First-principles data

Within DFT-HSE06, a substitutional platinum impurity at the tin site (6-fold site) in tritin tetroxide (Sn₃O₄) (P2₁/c) (1-in-12 replacement) is found to have a calculated largest energy gap near the Fermi level of 2.020 eV and a calculated HOMO-LUMO gap of 2.020 eV. In experiments on Sn3O4 (P21/c), the band gap is 2.61 eV (nanostructure, diffuse reflectance).

A neutral Ge-on-Sn antisite (site 2 of 2) in Sn2GeS3Se3 (P3m1) (36-atom cell) was studied in DD-r2SCANH, where its calculated largest energy gap near the Fermi level equals 1.045 eV and its calculated HOMO-LUMO gap equals 1.045 eV.

A substitutional copper impurity at the zinc site in Zn₂Sn₂PSb₃ (C2) (1-in-8 replacement) was studied in DFT-HSE06, where its calculated largest energy gap near the Fermi level equals 0.473 eV and its calculated HOMO-LUMO gap equals 0.000 eV.

A substitutional zirconium impurity at the strontium site (site 3 of 3) in Sr₃CaRu₂O₉ (P2₁/c) (1-in-12 replacement) was studied in r2SCAN0 (remark: not the ground state; doubtful: the cell isn't fully relaxed), where its calculated largest energy gap near the Fermi level equals 1.125 eV, its calculated HOMO-LUMO gap equals 1.125 eV, its total spin moment per cell equals 22 Bohr magnetons and its maximum site-projected spin moment equals 1.805 Bohr magnetons.

KInTe₂ (I4/mcm) was studied in PBEsol+D3(BJ), where its calculated largest energy gap near the Fermi level equals 1.002 eV and its calculated HOMO-LUMO gap equals 1.002 eV.

Within rMS-RPBEl, tetragonal LaVO4 (I41/amd) is found to have a calculated largest energy gap near the Fermi level of 3.386 eV and a calculated HOMO-LUMO gap of 3.386 eV. Measurements on LaVO4 (monoclinic monazite, P21/c) find a band gap of 3.5 eV (powder).

Bi₅SbS₄Te₅ (Cm) was studied in HSE06+D3(BJ), where its calculated largest energy gap near the Fermi level equals 1.158 eV and its calculated HOMO-LUMO gap equals 1.158 eV.

Within DFT-HSE06, a substitutional iodine impurity at the tellurium site in MgCd₂HgTe₄ (I4̄) (1-in-16 replacement) is found to have a calculated largest energy gap near the Fermi level of 1.419 eV and a calculated HOMO-LUMO gap of 0.000 eV.